First-principles data

At the DFT (r2SCAN) level, a neutral Hf interstitial (Hf_i) in t-HfO2 (24-atom supercell) shows a displacement d_max of the most displaced host atom of 0.282 Å.

At the PBE0@PBE level, NaGaO2 (space group R-3m) shows a computed maximum gap around the Fermi energy of 5.653 eV and a computed HOMO-LUMO gap of 5.653 eV.

At the DFT (r2SCAN) level, Zr substituting for Y (Zr_Y) (site 1 of 2) in Y3InN4 (space group R-3m) (1/12 substitution) shows a substitution energy of 0.2 eV.

At the DFT (PBE) level, CdAl2HfO6 (space group P-3m1) shows a length of lattice vector a of 3.405 Å and a c lattice constant of 11.45 Å.

According to PBE+D3(BJ), Bi2Sb2S3Te3 (space group Cm) has an average volume per atom of 29 A^3/atom.

According to DFT (PBEsol), Sr2TiTaO6 (space group I4/m) has a length of lattice vector a of 5.588 Å and a c lattice constant of 7.950 Å.

At the HSE06@PBE level, HfS3 (space group P21/m) shows a computed band-gap energy of 2.0 eV. Experimentally, HfS3 (P21/m) has a band gap of 2.45 eV (monoclinic P2_1/m, single crystal, UV-VIS absorption).

At the MACE-MPA-0 (machine-learned potential) level, a 2D slab of MoSeTe (space group Pmn21) (1-layer slab) (remark: doubtful: it includes the strain energy of another functional's geometry) shows a formation energy per atom of -0.4 eV per atom.